At the r2SCAN meta-GGA level, Ga₂Te₃ (space group I4₁md, no. 109) (remark: doubtful) shows a lattice thermal conductivity at 300 K, averaged over x, y and z of 1.466 W m⁻¹ K⁻¹, a κ_L (⊥ c, 300 K) of 1.523 W m⁻¹ K⁻¹, a κ_L along the c axis at 300 K of 1.352 W m⁻¹ K⁻¹ and an average lattice thermal conductivity of the isotopically pure crystal at 300 K of 1.478 W m⁻¹ K⁻¹. In the lab, Ga2Te3 (defect zinc-blende, F-43m) shows a thermal conductivity of 0.5 W/(m K) (polycrystal, approximate, sintered pellet with in-plane vacancies, nearly temperature independent). In the lab, Ga2Te3 (α, F-43m) shows a thermal conductivity of 0.47 W/(m K) (300 K). At the SevenNet-l3i5 (machine-learned potential) level, PtTiSr (space group P4/nmm, no. 129) shows an incompressibility of 56 GPa. At the r2SCAN meta-GGA level, Zr₃MgN (space group Pmmm, no. 47) (-2.4% biaxial strain parallel to (100)) (remark: without LO-TO splitting) shows a top zone-centre optical mode of 625 cm⁻¹. At the HSE06 hybrid DFT level, VKOBr₃Cl (space group P1, no. 1) shows a calculated bandgap energy of 1.98 eV. According to r²SCAN+D3(BJ), KTe (space group Pbam, no. 55) has a volume per atom of 34.7 Å³/atom. As measured, KTe (P63/mmc) has a volume of 42.70 Å³/atom (diffraction). At the PET-MAD-S 1.6 (machine-learned potential) level, Bi₃Y₃La₃Te₂Se (space group Cm, no. 8) (under an applied pressure of 1 GPa) shows a volume per atom of 31.3 Å³/atom. At the r2SCAN meta-GGA level, InNa₂KCl₆ (space group R3̄, no. 148) shows a conduction-band effective mass of 0.79 m_0. At the HSE06 hybrid DFT level, GaZr₂ (space group P6₃/mmc, no. 194) shows an enthalpy of formation of -0.48 eV per atom. Experimentally, GaZr2 (I4/mcm) has a formation enthalpy of -160.2 kJ/mol (powder, high-temperature direct synthesis calorimetry). At the r²SCAN-L level, cristobalite-type GeO₂ (space group P4₁2₁2, no. 92) (uniaxially strained by +1.5% along [100]) shows a volume per atom of 14.5 Å³/atom. Experimentally, unstrained GeO2 (P42/mnm) has a volume of 9.26 Å³/atom (diffraction). According to WC, NbWRu6Si4 (space group I4/mmm) has an electronic density of states near the Fermi level (within about 0.4 eV) of 0.507 states/eV per atom. At the DFT (PBEsol) level, LaIrAl5 (space group P4/mmm) shows an electronic density of states near the Fermi level (within about 0.2 eV) of 0.265 states/eV per atom, a VRH shear modulus G of 67.92 GPa, a Hill Young's modulus E_H of 165.5 GPa, a C11 of 201.8 GPa, a C12 of 40.96 GPa and a C13 of 49.37 GPa. According to SevenNet-0 (machine-learned potential), zinc-blende BP (sheared by +3% between the [110] and [001] axes) has a strain energy per atom of 2.917 meV per atom and a τ of 2.687 GPa.